First-principles data

In experiments on Si0.5Ge0.5 (diamond-type random alloy, Fd-3m), the highest zone-centre phonon is 490 cm⁻¹ (film, 300 K, Raman scattering). When orthorhombic SiGe (Imm2) ((001) biaxial strain, ε = -1.6%) is calculated with PET-OMat-S (machine-learned potential) (remark: without LO-TO splitting), the highest phonon wavenumber at q = 0 (without LO–TO splitting) is 454 1/cm.

When tetragonal AgZr3 (I4/mmm) is calculated with HSE06, the density of states within about 0.2 eV of the Fermi energy is 0.974 states/eV per atom and the average Fermi velocity is 3.269 10⁵ m/s.